Within DFT-LDA, the (100) surface of CoPd [Pmmn, No. 59] (9.2 Å thin film) is found to have an average DOS within approximately ±0.2 eV of the Fermi level of 1.104 states/eV per atom, a spin polarization around the Fermi energy of -69.02 % and a maximum atom-resolved spin moment of 2.042 μB.
Within PBE+D3(BJ), a nanosheet of ZrNCl [R-3m, No. 166] (1 layer thick) is found to have an E_vac − E_CBM of 4.75 eV.
Within SevenNet-l3i5 (machine-learned potential), O_N (site 2 of 3) in HfZr3CN3 [R3m, No. 160] (on 1 of 12 sublattice sites) is found to have a substitution energy of -1.32 eV.
Within GGA-PBE, the (100) surface of WMoGe2Si2 [Cmmm] (4.7 Å film) is found to have an average nearest-neighbor distance of 2.610 angstrom, an extent of the slab's atomic coordinates along the surface normal of 3.183 angstrom and a separation of the closest pair of atoms of 2.537 angstrom.
Within PBE+D3, a sheet of InBiPCl [R3m] (1 layer) (remark: doubtful) is found to have a vacuum work function of 5.28 eV.
HfTiSi2 [Pmc21, No. 26] was studied in GGA-PBE, where its average DOS within approximately ±0.2 eV of the Fermi level equals 0.287 states/eV per atom.
Within r²SCAN, a (11-20) surface slab of ScYN2 (around 8 Å in thickness) is found to have an E_vac − E_CBM of 1.60 eV.
Within GGA-PBEsol, gamma-CuI [F-43m, No. 216] is found to have a signed birefringence (nε − nω) of 0.000.
A neutral Zr-on-Nb antisite in ZrNb2 [Fd-3m] (24-atom cell) was studied in TPSS, where its average DOS within approximately ±0.4 eV of the Fermi level equals 1.548 states/eV per atom.
CoFe [Pm-3m, No. 221] was studied in GGA-PBEsol, where its unit cell dimension a equals 2.797 angstrom. Measurements on it find a = 2.86 Å (wairauite).
RbNaTiO3 [C2/c] was studied in LDA+U (remark: doubtful), where its direction-averaged hole mass mh (harmonic mean) equals 2.391 m0.
The (10-10) surface of delafossite PdCoO2 (5.0 Å thin film) was studied in PW91, where its vacuum work function equals 5.69 eV. In experiments on PdCoO2 (R-3m), the work function is 7.8 eV (single crystal, (0001) face, scanning tunnelling microscopy).
Within r²SCAN, neutral V_Ti (site 3 of 3) in ZrTi3Si4 [Pm, No. 6] (32-atom supercell) is found to have an average DOS within approximately ±0.4 eV of the Fermi level of 0.441 states/eV per atom.
Within AM05, Mg2SiGeO6 [Cm] (remark: doubtful: it includes the strain energy of another functional's geometry) is found to have an E_mix (ref. MgGeO3 and MgSiO3, both C2/m) of 8.423 meV atom⁻¹.
Ca2ZrTiO6 [I4/m, No. 87] was studied in DFT-LDA (remark: doubtful), where its average electron effective mass equals 0.90 m0.
The (111) surface of Cs2SnI6 double perovskite (7.0 Å thin film) was studied in PBE0@PBE, where its calculated band-gap energy equals 2.19 eV.
Within HSE06@PBE, the (11-20) surface of GeSi5 [P3m1] (3.9 Å film, hydrogen-capped) is found to have an E_vac − E_CBM of 2.64 eV.
Ag3Cu3Sn2 [Pmm2, No. 25] was studied in GGA-PBE, where its average DOS within approximately ±0.4 eV of the Fermi level equals 0.277 states/eV per atom.
Within GGA-PBE, GeO2 [P43212, No. 96] is found to have a ΔHf of -1.57 eV atom⁻¹. Measurements on GeO2 (phase not stated) find a formation enthalpy of -551 kJ/mol, or -1.9 eV/atom (298 K).
Ti_Nb in 1:2 ordered perovskite Ba3MgNb2O9 (dopant: Ti, 25%) was studied in LAK (remark: doubtful: the cells may be in different spin or electronic states, so their differences needn't come from the stated change), where its M_tot per cell equals 1 μB and its maximum atom-resolved spin moment equals 0.137 μB.
W2S3Se [Pm, No. 6] was studied in GLLB-SC, where its calculated Eg (direct) equals 1.933 eV.
A nanosheet of In3GaSe4 [P21/m, No. 11] (2-layer) was studied in DFT-LDA, where its ionization potential (IP) equals 5.59 eV.
Within PBE+U, KRb2AgCr2O8 [P-3m1] (remark: doubtful) is found to have a direction-averaged hole mass mh (harmonic mean) of 5.345 m0.
Within HSE, the (111) surface of cubic Ag2O (8.3 Å thin film) is found to have a calculated Eg (direct) of 1.482 eV. When bulk Ag2O (Pn-3m) is measured, the band gap is 1.2 eV.
The (100) surface of beta-Ga2O3 [C2/m] (6.1 Å film) was studied in GGA-PBEsol, where its E_vac − E_CBM equals 5.13 eV. When it is measured, the electron affinity is 4 eV (single crystal, (100) face, photoemission spectroscopy).
Pt_Au in Zr2Au [I4/mmm, No. 139] (on 1 of 9 sublattice sites) was studied in r²SCAN (remark: doubtful: the average over energy may be far from the value at the Fermi level itself, and can even change the other way), where its average DOS within approximately ±0.4 eV of the Fermi level equals 0.589 states/eV per atom.
Within PBE0@PBE, the (11-20) surface of wurtzite SiGe (H-terminated 9.9 Å slab) is found to have a calculated Eg (direct) of 3.016 eV.
Within DFT-LDA, the (010) surface of Sn2PbSi [P21/m, No. 11] (6.7 Å thin film) is found to have an average DOS within approximately ±0.2 eV of the Fermi level of 0.393 states/eV per atom.
Within revPBE+D3, MgHgI4 [P21/m] is found to have an atomic volume of 40.3 Å³ per atom.
Within GGA-PBEsol, Be2SiGeAs4 [I-4] is found to have an atomic volume of 19.2 Å³ per atom.
Within HSE, a sheet of MoW2S6 is found to have an ionization potential (IP) of 6.26 eV.
The (010) surface of NbW [Cmmm] (9.1 Å film) was studied in GGA-PBE, where its vacuum work function equals 4.59 eV.